Bi4O7 (P-1) / HSE06+D3 / average volume per atom 15 Å3/atom [experiment: volume 15.47 Å³/atom (diffraction)]
InAlO3 (C2/m) / HSE / average volume per atom 12 Å3/atom
NaAu2Zn3 (P6/mmm) / r²SCAN / average volume per atom 18 Å3/atom
Hf7IrPd16Sn8 (Fm-3m) / r²SCAN / average volume per atom 17 Å3/atom
Y6Te2S3 (C2/m) / r²SCAN / average volume per atom 26 Å3/atom
Fe3Al2Si3 (P-1) / r2SCAN+rVV10 / average volume per atom 12 Å3/atom [experiment: volume 12.54 Å³/atom (293 K, diffraction)]
K2Ag2GeSe4 (Fddd) / r²SCAN / average volume per atom 28 Å3/atom
Sr6ZrO8 (Fm-3m) / r2SCAN+rVV10 / average volume per atom 17 Å3/atom
CdInBr3 (Pnma) / r²SCAN / average volume per atom 31 Å3/atom
InSiS3 (P-31m) / r2SCAN+rVV10 / average volume per atom 22 Å3/atom
GdPtZn2 (Cmcm) / r²SCAN / average volume per atom 18 Å3/atom
HfPtZn (Pnma) / GGA-PBEsol / average volume per atom 17 Å3/atom
beta-cristobalite silicon(IV) oxide (I-42d) / HSE / average volume per atom 15 Å3/atom [experiment: SiO2 (P3221): volume 12.56 Å³/atom (diffraction)]
CaLaZn4 (Imm2) / r2SCAN+rVV10 / average volume per atom 21 Å3/atom
Hf7Au10 (Cmce) / r²SCAN / average volume per atom 19 Å3/atom
Fe3NiAs4 (Pm) / r2SCAN+rVV10 / average volume per atom 14 Å3/atom